How well do first-principles methods describe AgCuO2 (C2/m)?

Bulk modulus: calculated: r2SCAN+U+rVV10 85 GPa; r2SCAN meta-GGA 64 GPa; r2SCAN+U 68 GPa; r2SCAN+rVV10 82 GPa | measured: 118.2 GPa (high-pressure X-ray powder diffraction to 36 GPa)